Calculated properties

Task: estimate the r²SCAN+rVV10, from the Fermi surface result for trigonal Pt<sub>2</sub>CuSn<sub>2</sub> (P-3m1, no. 164).
Answer: mean plasma frequency 5.15 eV

Q: What does r²SCAN+rVV10, from the Fermi surface give for orthorhombic NiNb<sub>4</sub>Te<sub>4</sub> (Pbam, no. 55)?
A: The mean plasma frequency is 1.79 eV.

Task: estimate the r²SCAN, from the Fermi surface result for tetragonal Sr<sub>4</sub>La<sub>5</sub>C<sub>18</sub> (P4/mmm, no. 123).
Answer: mean plasma frequency 3.60 eV

Task: estimate the r²SCAN+rVV10, from the Fermi surface result for perovskite CaNbO<sub>3</sub>.
Answer: mean plasma frequency 4.05 eV

Task: estimate the r²SCAN+rVV10, from the Fermi surface result for 1T'-TaTe<sub>2</sub>.
Answer: mean plasma frequency 2.29 eV
As measured, it has a plasma energy of 2.83 eV (in the basal plane, 300 K, ab-plane reflectance).

Task: estimate the r²SCAN+rVV10, from the Fermi surface result for tetragonal ZnGaAl<sub>2</sub> (P4/mmm, no. 123).
Answer: mean plasma frequency 11.87 eV

Q: What does r²SCAN, from the Fermi surface give for orthorhombic Tm<sub>2</sub>NiGe<sub>6</sub> (Cmce, no. 64)?
A: The mean plasma frequency is 2.30 eV.

Task: estimate the r²SCAN, from the Fermi surface result for Sc3SeS3 (Cm).
Answer: mean plasma frequency 3.09 eV

Task: estimate the r²SCAN, from the Fermi surface result for PtAl4 (Cmmm).
Answer: mean plasma frequency 5.99 eV

Task: estimate the r²SCAN, from the Fermi surface result for tetragonal Ag<sub>4</sub>Cd<sub>3</sub>Zn (P4/mmm, no. 123).
Answer: mean plasma frequency 8.55 eV

Q: What does r²SCAN, from the Fermi surface give for cubic In<sub>3</sub>SnO<sub>6</sub> (Ia-3, no. 206)?
A: The mean plasma frequency is 3.10 eV.

Task: estimate the r²SCAN+rVV10, from the Fermi surface result for trigonal AuBi<sub>2</sub> (P-3m1, no. 164).
Answer: mean plasma frequency 7.47 eV

Q: What does r²SCAN, from the Fermi surface give for Mg2IrAg (Fm-3m)?
A: The mean plasma frequency is 6.39 eV.